DFT results

[PBEsol] AgAlS2 (R-3m): calculated energy gap = 1.59 eV; vs observed: AgAlS2 (chalcopyrite, I-42d): band gap 3.13 eV
[PBEsol] cubic Ni3Ag (Pm-3m, No. 221): calculated energy gap = 0.00 eV
[SCAN+rVV10] tetragonal nickel monogermanide (P4/nmm, No. 129), -4.5% (110) biaxial strain, out-of-plane dimension fixed: calculated energy gap = 0.00 eV
[rMS-RPBEl] MgMoSe4 (C2/c): calculated energy gap = 0.00 eV
[LDA] tetragonal CsGaF4 (P4/mmm, No. 123): calculated energy gap = 5.26 eV
[HSE06] cubic TiAuZnAl (F-43m, No. 216): calculated energy gap = 0.00 eV
[HSE06] monoclinic Ag2PbBr4 (C2/m, No. 12), +1.5% (010) biaxial strain, out-of-plane dimension fixed (remark: doubtful: the k-points may have missed a band edge, or a crossing of bands): calculated energy gap = 3.47 eV
[HSE06] FrTl2Cl3 (I4/mmm): calculated energy gap = 4.10 eV
[DD-RSH-CAM] smithsonite (zinc(II) carbonate), pressure: 3 GPa: calculated energy gap = 8.45 eV
[MS-PBEl] hexagonal Ta4Pt3 (P6/mmm, No. 191): calculated energy gap = 0.00 eV
[mBJ] monoclinic Hg2Zn2STe3 (Pm, No. 6), pressure: 4 GPa: calculated energy gap = 0.40 eV
[r2SCAN+D4] orthorhombic Ga2Al2PAs3 (Fmm2, No. 42), under biaxial strain of -1.5% in the (001) plane: calculated energy gap = 1.53 eV
[HSE06] Rb4IrO4 (C2/m): calculated energy gap = 2.25 eV
[rev-vdW-DF2] tetragonal Rb2CaCl2I2 (I4/mmm, No. 139): calculated energy gap = 3.91 eV
[HSE06] K2NiF4-type Sr2MnO4, under biaxial strain of -1.2% in the (100) plane (remark: not the ground state): calculated energy gap = 1.24 eV
[HSE06] post-perovskite magnesium metagermanate, uniaxial strain ε = +0.75% along [010]: calculated energy gap = 4.69 eV; vs observed: unstrained MgGeO3 (Pbca): optical gap 5.68 eV (polycrystal, 295 K, diffuse reflectance)